DFT results

[r²SCAN] antifluorite dipotassium monosulfide: volume per atom = 34 A^3/atom [measured: volume = 33.65 Å³/atom (diffraction)]
[PBEsol] vanadium tungsten nitride (VWN2) in Imm2, (100)-oriented surface, 7.0 Å thick: surface energy = 3.0 J/m^2
[PBE] TaNbO5 in P21/m, (010) surface, 3.8 Å film (remark: doubtful: it includes the strain energy of another functional's geometry): surface energy = 0.5 J/m^2
[PBEsol] bismuth indium sulfide (BiInS3) in P2_1/m, (010)-oriented surface, 7.7 Å thick: E_vac − E_CBM = 3.9 eV
[BLYP] Al4P2AsSb in Pmm2 (remark: doubtful): hole eff. mass (directional harmonic avg.) = 0.397 m₀
[PBEsol] tantalum titanium silicide (TaTi3Si4) in Pmmm, neutral hydrogen at an interstitial site (H_i), simulation box of 32 atoms: average DOS within approximately ±0.4 eV of the Fermi level = 0.558 states/eV per atom
[PBE] platinum nickel sulfide (Pt3NiS4) in Pmmm, (110)-oriented surface, 6.0 Å thick: mean NN distance = 2.226 Å, vertical distance between the film's topmost and bottommost nuclei = 4.630 Å, minimum distance between any two atoms = 2.105 Å
[LDA] Bi2Sb2Se3Te3(010) surface in Cm, 6.3 Å thick: E_vac − E_CBM = 4.4 eV
[r2SCAN+rVV10] CdHg4Te5 in F222, Bi substituting for Hg (site 1 of 2), 1 in 12 (remark: doubtful: it includes the strain energy of another functional's geometry): ΔE_sub = 1.3 eV
[SevenNet-l3i5 (machine-learned potential)] yttrium indium nitride (Y2InN3) in I4/mmm, neutral indium self-interstitial (In_i), 30-atom simulation cell, with respect to the elemental phases: formation energy = 5.2 eV
[PBE+D3(BJ)] MgH4ZnO4 in P2/m, two-dimensional (2D) nanosheet, 1 monolayer: ionisation energy = 3.9 eV
[PBEsol] Cs2AgInBrCl5 in I4mm: modulus of rigidity (Hill average) = 11.94 GPa, E_VRH = 31.80 GPa, maximum zone-centre vibrational frequency of the computational cell = 265.1 cm^-1, mixing enthalpy with respect to Fm-3m Cs2AgInBr6 and Fm-3m Cs2AgInCl6 = 3.429 meV atom⁻¹, Poisson's ratio (Voigt–Reuss–Hill average) = 0.332, longitudinal sound velocity vl (polycrystalline) = 3.318 km/s
[PBEsol] magnesium cadmium tungsten oxide (MgCdW2O8) in P2: volume per atom = 12 A^3/atom
[HSE06] mercury zinc selenide (HgZnSe2) in P3m1, (11-20)-oriented surface, 8.3 Å thick: calculated bandgap energy = 2.1 eV
[RPBE] aluminum(III) oxide(11-20) surface in R-3, 9.6 Å thick: calculated bandgap energy = 3.8 eV [measured: bulk Al2O3 (α, R-3c): band gap = 8.8 eV (direct)]
[rSCAN] KScHfSnO6 in Pm (remark: doubtful: it includes the strain energy of another functional's geometry): formation enthalpy = -2.8 eV per atom